DFT results

We ran PET-OMat-S (machine-learned potential) on Hg on the In site (site 1 of 2) in rubidium actinium indium bromide RbAcIn$_{2}$Br$_{6}$ (space group R3) (1 of 6 replaced) and found that its energy of substitution is 1.1 eV.
We ran r2SCAN+SOC on a neutral Zn-site vacancy (5-fold site) in Sr-Y-Zn compound Sr$_{3}$YZn$_{4}$ (space group P4/mmm) (32-site supercell) and found that its N(E) within ~0.4 eV of E$_{F}$ is 0.701 states/eV per atom.
When a neutral Co-site vacancy in Mn$_{2}$Fe$_{2}$Co$_{2}$GaAl (space group P$\bar{4}$m2) (32-site supercell) is calculated with r²SCAN (remark: doubtful: it relaxed to a cell whose proportions differ from the given one's by over 8%), the N(E) within ~0.4 eV of E$_{F}$ is 0.783 states/eV per atom, the spin polarization ratio near the Fermi energy is -39.41 %, the net spin magnetic moment per cell is 52.95 μ_B and the maximum atom-resolved spin moment is 3.425 μ_B.
When the (010) surface plane of In$_{5}$As$_{2}$Sb$_{3}$ (space group Cm) (film 9.0 angstroms in thickness) is calculated with EV93, the ionization energy is 4.4 eV.
We ran PET-OMAD-S (machine-learned potential) on LaAgZn2 (space group Pnma) and found that its volume is 20 Å3/atom.
We ran GGA-PBEsol on PtPdTe$_{3}$Se (space group P3m1) (remark: doubtful: it includes the strain energy of another functional's geometry) and found that its ΔH$_{f}$ is -0.3 eV per atom.
Experimentally, undoped Cu2CdGeSe4 (I-42m) has a band gap of 1.14 eV (powder, external quantum efficiency edge). When I on the Se site in tetragonal Cu$_{2}$CdGeSe$_{4}$ (1 of 16 replaced) is calculated with EV93, the computed max. energy gap near E$_{F}$ is 0.290 eV and the computed HOMO-LUMO gap is 0.000 eV.
When MgZn5SSe5 (space group Pm) is calculated with HSE, the volume is 23 Å3/atom.
When a neutral Ta-site vacancy in Ta-V-Ru compound TaV$_{2}$Ru (space group F$\bar{4}$3m) (32-site supercell) is calculated with r²SCAN, the N(E) within ~0.4 eV of E$_{F}$ is 0.863 states/eV per atom.
When the (11$\bar{2}$0) surface plane of hafnium zirconium niobium nitride Hf$_{2}$ZrNbN$_{4}$ (space group P$\bar{6}$m2) (film 7.7 angstroms in thickness) is calculated with HISS, the N(E) within ~0.2 eV of E$_{F}$ is 0.244 states/eV per atom.
When a (10$\bar{1}$1) slab of sodium lithium lead antimonide Na$_{2}$Li$_{2}$PbSb$_{2}$ (with a thickness of about 8 Å, orientation given in the ordered crystal's own axes) is calculated with TM, the ionization energy is 3.7 eV.
We ran PET-OMAD-S (machine-learned potential) on Au2In (space group Cmc21) and found that its polycrystalline shear modulus in the Voigt-Reuss-Hill approximation is 22.91 GPa, its Young's modulus (Voigt–Reuss–Hill average) is 64.03 GPa, its Poisson's ratio (Hill) is 0.398, its longitudinal wave velocity of the polycrystalline aggregate is 3.018 km s⁻¹, its shear sound speed (polycrystalline) is 1.245 km s⁻¹ and its Debye temperature from elastic wave velocities is 157.1 K.
When In$_{4}$Al$_{19}$GeAs$_{4}$Sb$_{20}$ (space group P3m1) is calculated with r²SCAN, the a is 8.745 Å and the c-axis length is 21.30 Å.
We ran r2SCAN+rVV10 on the scandium indium aluminum nitride ScInAl$_{2}$N$_{4}$ (space group C2/m) and found that its volume is 10 Å3/atom.
When Fe on the Co site in tantalum cobalt sulfide Ta$_{9}$Co$_{2}$S$_{6}$ (space group P$\bar{6}$2m) (1 of 4 replaced) is calculated with HISS, the N(E) within ~0.4 eV of E$_{F}$ is 0.339 states/eV per atom.
When Bi on the Te site (site 2 of 2) in Ge$_{7}$S$_{2}$Se$_{3}$Te$_{2}$ (space group Cm) (1 of 6 replaced) is calculated with LDA (remark: doubtful: it includes the strain energy of another functional's geometry), the energy of substitution is 1.2 eV.
We ran GGA-PBEsol on the (010) surface plane of In-Al compound In$_{2}$Al (space group Fddd) (film 7.2 angstroms in thickness) and found that its surface energy is 0.6 J m-2.
When a neutral Sc vacancy (site 3 of 3) in Sc5SbTe5 (space group P-1) (33-atom cell) is calculated with LDA, the N(E) within ~0.4 eV of E$_{F}$ is 0.336 states/eV per atom.
We ran HSE on In on the Ga site (site 1 of 2) in Zn$_{3}$Ga$_{2}$Ge$_{3}$N$_{8}$ (space group Cmm2) (1 of 4 replaced) (remark: doubtful: it includes the strain energy of another functional's geometry) and found that its energy of substitution is 1.8 eV.
We ran r²SCAN on the (100) surface of Co2Pt (space group C2/m) (3.9 Å film) and found that its N(E) within ~0.2 eV of E$_{F}$ is 0.851 states/eV per atom, its spin polarization ratio near the Fermi energy is -62.18 % and its maximum atom-resolved spin moment is 2.221 μ_B.
When the Sc-Pd-Ag compound ScPd$_{5}$Ag$_{2}$ (space group I4/mmm) is calculated with v2-sregTM (remark: doubtful), the N(E) within ~0.2 eV of E$_{F}$ is 0.548 states/eV per atom.
We ran optB88-vdW on N on the S site (site 2 of 2) in Pt$_{3}$S$_{2}$Se$_{2}$Te$_{2}$ (space group P3m1) (1 of 8 replaced) and found that its N(E) within ~0.4 eV of E$_{F}$ is 0.289 states/eV per atom.
We ran LDA on the yttrium zirconium selenide YZrSe$_{3}$ (space group P2$_{1}$/m) and found that its computed bandgap is 0.0 eV.
When trirutile-type Li$_{2}$GeF$_{6}$ is calculated with DD-RSH-CAM, the computed max. energy gap near E$_{F}$ is 13.87 eV and the computed HOMO-LUMO gap is 13.87 eV.
When a 2D form of vanadium molybdenum niobium sulfide VMoNbS$_{6}$ (space group Cm) (1-layer slab) is calculated with HSE06+D3(BJ), the computed bandgap is 0.4 eV.
We ran r²SCAN on a neutral Ga self-interstitial in Ga$_{3}$Al$_{3}$P$_{4}$Sb$_{2}$ (space group Cm) (36-site supercell) and found that its maximum displacement of a host atom from its unrelaxed position is 0.182 Å.
We ran GGA-PBEsol on neutral interstitial O in Zr$_{3}$CoPtNiAl$_{3}$ (space group P3) (27-atom supercell, referenced to the pure elements) and found that its ΔE$_{f}$ is -2.1 eV.
We ran HSE on the (11-20) surface of MoPd3 (space group R-3m) (4.1 Å film) and found that its computed bandgap is 0.0 eV.
When Nb on the Hf site (site 1 of 2) in hafnium zirconium carbide Hf$_{4}$Zr$_{2}$C$_{5}$ (space group R$\bar{3}$m) (1 of 12 replaced) is calculated with GGA-PBEsol, the N(E) within ~0.4 eV of E$_{F}$ is 0.394 states/eV per atom.
We ran r²SCAN on neutral interstitial O in copper manganese indium selenide CuMn$_{2}$InSe$_{4}$ (space group I$\bar{4}$2m) (32-atom supercell, referenced to the pure elements) (remark: doubtful: it includes the strain energy of another functional's geometry) and found that its ΔE$_{f}$ is 0.6 eV.
We ran r²SCAN on a neutral Te vacancy (site 1 of 3) in a sheet of Sb4Se3Te3 (20-atom cell) (remark: doubtful) and found that its EA is 4.6 eV.
We ran r²SCAN on the vanadium tin sulfide VSnS$_{4}$ (space group P2$_{1}$/c) and found that its N(E) within ~0.4 eV of E$_{F}$ is 0.346 states/eV per atom, its spin polarization ratio near the Fermi energy is 36.43 % and its maximum atom-resolved spin moment is 1.776 μ_B.